rhombohedral LiAuCl2 (space group R-3m) was studied in r²SCAN+rVV10, where its density equals 5.55 g/cm³, its energy above competing phases equals 39 meV/atom and its cohesive energy equals 3.21 eV/atom. Within r²SCAN, Sr2FeP2 (space group Ibam) is found to have a lead of parallel spins over the best other order of -12 meV per magnetic atom. rhombohedral TiVC2 (space group R-3m) was studied in GGA-PBE, where its energy of formation equals -0.65 eV per atom. Co2Al3Si3 (space group I-4m2) was studied in r²SCAN, where its net moment equals 0.00 μB per atom. Within r²SCAN+U+rVV10, Rb2MoI2Cl4 (space group I4/mmm) is found to have a density of 3.77 g/cm³ and an energy above competing phases of 84 meV/atom. Within r²SCAN, CuAl2-type Ta2Ni is found to have a net moment of 0.00 μB per atom. BeNiI (space group P4/nmm) was studied in r²SCAN+rVV10, where its density equals 5.10 g/cm³, its cohesive energy equals 3.22 eV/atom and its states at Fermi level equals 0.544 per eV per atom. cubic NbRh3B (space group Pm-3m) was studied in r²SCAN, where its net moment equals 0.19 μB per atom. tetragonal PbAu2S2 (space group P41212) was studied in r²SCAN, where its net moment equals 0.00 μB per atom. hexagonal Hf9Re4As (space group P63/mmc) was studied in r²SCAN, where its energy of formation equals -0.46 eV per atom. tetragonal Li2AgAsSe4 (space group I-42m) was studied in r²SCAN, where its density equals 4.40 g/cm³, its energy above competing phases equals 20 meV/atom and its cohesive energy equals 2.97 eV/atom. Experiment gives Rb2NaMoF6 (Fm-3m) a density of 4.13 g/cm³ (elpasolite, powder). cubic Rb2NaMoF6 (space group Fm-3m) was studied in r²SCAN, where its density equals 4.21 g/cm³, its energy above competing phases equals -52 meV/atom and its cohesive energy equals 4.29 eV/atom. monoclinic CsBaNb2S6 (space group Cm) was studied in GGA-PBEsol, where its energy of formation equals -1.35 eV per atom. orthorhombic RbAuSe (space group Cmcm) (element: Rb) was studied in PBEsol, harmonic, where its lowest optical phonon at Γ (negative if imaginary) by PBEsol equals 9 cm⁻¹, its highest phonon at Γ without the LO shift by PBEsol equals 235 cm⁻¹, its lowest phonon among the waves that double the cell (negative if imaginary) by PBEsol equals -10 cm⁻¹, its most imaginary phonon (negative, or 0 if there is none) by PBEsol equals -10 cm⁻¹ and its top of the phonon spectrum by PBEsol equals 241 cm⁻¹. orthorhombic MnSeO4 (space group Cmcm) was studied in r²SCAN, where its energy of formation equals -1.19 eV per atom. Within r²SCAN, rhombohedral Li4BeZnGe2 (space group R3m) is found to have a net moment of 0.00 μB per atom. In experiments on YFeO3 (Pnma), the volume is 11.19 Å³/atom (diffraction). Within r²SCAN, YFeO3 (space group R3c) is found to have a volume of 11.6 Å³ per atom. Within r²SCAN+rVV10, tetragonal PdSe4Cl2 (space group I4mm) is found to have a volume of 26.2 Å³ per atom. Within r²SCAN, hexagonal CaY4Si3O13 (space group P63) is found to have a volume of 12.2 Å³ per atom. orthorhombic PbBiO2I (space group Cmcm) was studied in GGA-PBE, where its energy of formation equals -1.10 eV per atom. monoclinic La2LuYO6 (space group P21/c) was studied in GGA-PBE, where its density equals 6.96 g/cm³, its energy above competing phases equals 25 meV/atom and its cohesive energy equals 7.02 eV/atom. Within r²SCAN, trigonal Li2Cu3Al (space group P-3m1) is found to have a net moment of 0.00 μB per atom. Within r²SCAN, tetragonal MnCoZnGe (space group I-4m2) is found to have a largest atomic moment of 3.56 μB, a magnetisation of 0.00 T, a size of the spin polarisation at Fermi level of 0.0 % and a lead of parallel spins over the best other order of -13.8 meV per magnetic atom. tetragonal Cs2MoSe4 (space group I41/a) was studied in HSE, where its calculated band gap equals 2.44 eV. Within r²SCAN, Zr2BAs (space group R-3m) is found to have a volume of 17.4 Å³ per atom. Within r²SCAN+U with independent particles and HSE06's gap, at 589 nm, triclinic Li3Mn2O5 (space group P-1) (gap: HSE06, wavelength: 589, thickness: 500) is found to have a refractive index at 589 nm, if that lies below the direct gap of 2.48 and a birefringence at 589 nm, if that lies below the direct gap of 0.455. Within PBEsol, quasi-harmonic to first order, RhCd (space group Pm-3m) is found to have a mean linear thermal expansion at 300 K by PBEsol of 12.1 10⁻⁶/K, a mean linear thermal expansion from 300 to 1000 K by PBEsol of 12.6 10⁻⁶/K and a mean Grüneisen parameter at 300 K by PBEsol of 2.26. Within HSE, monoclinic NaFe4S4 (space group Cm) is found to have a calculated band gap of 1.16 eV. Within HSE, trigonal Tl2PbF6 (space group P-3m1) is found to have a calculated least direct gap of 3.74 eV. triclinic Fe2AlMoO6 (space group P1) was studied in r²SCAN+U, where its net moment equals 0.70 μB per atom. cubic Mn3AlN (space group Pm-3m) was studied in r²SCAN, where its density equals 5.62 g/cm³, its energy above competing phases equals 236 meV/atom, its cohesive energy equals 4.03 eV/atom and its states at Fermi level equals 0.23 per eV per atom. rhombohedral Tl3Ni2MnCl9 (space group R3m) was studied in r²SCAN+U+rVV10, where its net moment equals 0.00 μB per atom.